B3LYP gives TlPbI3 in Cmcm a lattice constant a of 4.794 Å, a lattice constant b of 16.008 Å and a lattice constant c of 12.188 Å. Measurements on TlPbI3 (Cmcm) find a = 4.625, b = 14.885, c = 11.857 Å (diffraction, on the paper's own axes). PBE0 predicts that KF in Fm-3m has a highest phonon at Γ with LO-TO splitting of 315 cm⁻¹ and a LO phonon at Γ of 315 cm⁻¹. Experimentally, it has a zone-centre LO phonon of 330 cm⁻¹. HSE06 predicts that RbY(TeO3)2 in Pnma has a calculated band gap of 4.47 eV. BEEF-vdW predicts that NbN in Fm-3m has a formation energy of -0.88 eV per atom. As measured, NbN (phase not stated) has a formation enthalpy of -56.2 kcal/mol (298 K). HSE06+D3 gives CaAlSiN3 in Cc a lattice constant a of 9.765 Å, a lattice constant b of 5.599 Å, a lattice constant c of 4.987 Å and a cell angle β of 90.20 degrees. r²SCANh gives KCu4AsS4 in P21 a lattice constant a of 6.530 Å, a lattice constant b of 6.400 Å, a lattice constant c of 9.579 Å and a cell angle β of 103.38 degrees. SCAN gives spinel HgCr2S4 a volume of 19.3 Å³ per atom. r²SCAN+D4 predicts that CdI2-type GeI2 in P-3m1 has a volume of 36.2 Å³ per atom. Measurements on GeI2 (P-6m2) find a volume of 32.94 Å³/atom (diffraction). r²SCAN+D4 predicts that rock-salt EuS in Fm-3m (remark: without LO-TO splitting) has a highest zone-center phonon of 201 cm⁻¹. When EuS (Fm-3m) is measured, the zone-centre TO phonon is 178.4 cm⁻¹ (cubic, IR measurement). vdW-DF2 gives WAl4 in Cm a formation energy of -0.18 eV per atom. PBEsol predicts that Magnéli phase V4O7 has a lattice constant a of 5.483 Å, a lattice constant b of 6.726 Å, a lattice constant c of 6.977 Å, a cell angle α of 64.32 degrees, a cell angle β of 70.53 degrees and a cell angle γ of 75.02 degrees. In experiments on V4O7 (P-1), a = 5.504 Å (four-circle X-ray diffraction, on the paper's own axes). LDA predicts that AlB2-type NbB2 in P6/mmm has a lattice constant a of 3.075 Å and a lattice constant c of 3.274 Å. When it is measured, a = 3.1, c = 3.3 Å (hexagonal). r²SCAN0 predicts that LBO (LiB3O5) has a calculated least direct gap of 9.57 eV. In experiments on it, the optical gap is 8.0 eV (single crystal, absorption edge at 155 nm). AM05 predicts that hexagonal MnPtGa (remark: in its own antiferromagnetic order) has a magnetic moment of 0.00 μB per atom. Experiment gives it a net moment of 1.1 μB/atom (saturated by a field of about 0.5 T along c, from 2 to 50 K, by magnetometry, on a single crystal). optB86b-vdW gives Ti2InC in P63/mmc an isotropic shear modulus of 102 GPa, an isotropic Young's modulus of 244 GPa, an isotropic Poisson's ratio of 0.200, an elastic constant C11 of 294 GPa, an elastic constant C12 of 70.6 GPa and an elastic constant C13 of 59.4 GPa. PBE gives Li2In2SiS6 in Cc a lattice constant a of 12.270 Å, a lattice constant b of 7.149 Å, a lattice constant c of 12.257 Å and a cell angle β of 110.05 degrees. Measurements on it find a = 12.074, b = 7.022, c = 12.08 Å (single crystal, 296 K, single-crystal diffraction, on the paper's own axes). revPBE+D3 predicts that tetragonal KBH4 has a lattice constant a of 4.670 Å and a lattice constant c of 6.564 Å. As measured, KBH4 (P42/nmc) has a = 4.684, c = 6.571 Å (diffraction). HSE06 predicts that Eu2W3O12 in C2/c has a calculated band gap of 3.26 eV. r²SCANh predicts that cubic SrF2 (at the r2SCAN geometry) has a calculated band gap of 8.61 eV. HSE06+D3 predicts that Ba4Ru3O10 in Cmce has a formation energy of -2.08 eV per atom. OFR2 predicts that Bi6Cu3S10I in Pnma has a volume of 23.4 Å³ per atom. In experiments on it, the volume is 23.98 Å³/atom (296 K, diffraction). r²SCAN0 gives rock-salt SmTe in Fm-3m (4f electrons in the valence) a calculated band gap of 1.29 eV. Experimentally, SmTe (Fm-3m) has a band gap of 0.63 eV (cubic, 4f-5d transition). r²SCAN0 predicts that FeV2O4 in Fd-3m has a spin moment of Fe of 3.41 μB and a spin moment of V of 1.57 μB. Experiment gives it an ordered moment of 0.85 μB (spinel, for V). MS2 gives akimotoite (MgSiO3) a volume of 8.8 Å³ per atom. Experiment gives it a volume of 8.75 Å³/atom (diffraction). vdW-DF3-opt2 predicts that CsGdZnTe3 in Cmcm (remark: in its own antiferromagnetic order) has a magnetic moment of 0.00 μB per atom. vdW-DF2 gives LiN3 in C2/m (remark: from a calculation that gave no moduli) an elastic constant C11 of 65.2 GPa, an elastic constant C12 of 22.3 GPa, an elastic constant C13 of 13.1 GPa, an elastic constant C33 of 145 GPa, an elastic constant C44 of 0.1 GPa and an elastic constant C66 of 15.5 GPa. BEEF-vdW predicts that ceria (CeO2) in Fm-3m has an elastic constant C33 of 309 GPa, an elastic constant C44 of 42.2 GPa and an elastic constant C66 of 42.2 GPa. Experimentally, CeO2 (Fm-3m) has a C44 of 60 GPa (fluorite, single crystal, 298 K). LDA gives NaCl-type YbP a formation energy of -1.29 eV per atom. r²SCANh predicts that pyrochlore Y2Ti2O7 (remark: the highest of several) has a LO phonon at Γ of 749 cm⁻¹. BEEF-vdW predicts that Li2MoO3(TeO3) in P21/c has a volume of 12.9 Å³ per atom. As measured, it has a volume of 12.17 Å³/atom (293 K, diffraction). revPBE+D3 predicts that K2Sn2S5 in C2/c has a lattice constant a of 10.947 Å, a lattice constant b of 7.680 Å, a lattice constant c of 11.614 Å and a cell angle β of 107.77 degrees. vdW-DF2 gives CoF2 in P42/mnm a bulk modulus of 100 GPa. Measurements on CoF2 (P42/mnm) find a bulk modulus of 104 GPa (at room temperature, by x-ray diffraction under pressure).